Computed values

SevenNet-0 (machine-learned potential) predicts that CsNaZnO$_{2}$ [C2/c] (remark: without LO-TO splitting) has a highest optical phonon frequency at Γ of 471 cm⁻¹. r²SCAN gives BaPtAl$_{3}$ [I4mm] (constrained to the BaPtSi$_{3}$ lattice) (remark: without LO-TO splitting) a highest optical phonon frequency at Γ of 355 cm⁻¹. PET-OMAD-S+D3(BJ) (machine-learned potential) predicts that BaSr$_{2}$CaSe$_{4}$ [P2/m] (uniaxial strain ∥ [100]: -3%, transverse dimensions constant) (remark: without LO-TO splitting) has a highest optical phonon frequency at Γ of 200 cm⁻¹. GGA-PBEsol predicts that In$_{3}$AlPAs$_{3}$ [Pmm2] (at 2 GPa) (remark: without LO-TO splitting) has a highest optical phonon frequency at Γ of 397 cm⁻¹. LDA gives PbGe4C [P3m1] (on the lattice of SnGe4C) (remark: without LO-TO splitting) a highest optical phonon frequency at Γ of 631 cm⁻¹. LDA predicts that rock salt cadmium(II) sulfide ((110) biaxial strain, ε = -1%) (remark: without LO-TO splitting) has a highest optical phonon frequency at Γ of 167 cm⁻¹. As measured, CdS (F-43m) has a highest zone-centre phonon of 246 cm⁻¹ (film, 4.1 nm, 100 K, in situ resonant Raman). rVV10 predicts that MgSbO2F [P21/m] (-2% uniaxial strain along [001]) (remark: without LO-TO splitting) has a highest optical phonon frequency at Γ of 644 cm⁻¹. SevenNet-0 (machine-learned potential) gives BeCd3Te4 [P3m1] (remark: without LO-TO splitting) a highest optical phonon frequency at Γ of 431 cm⁻¹.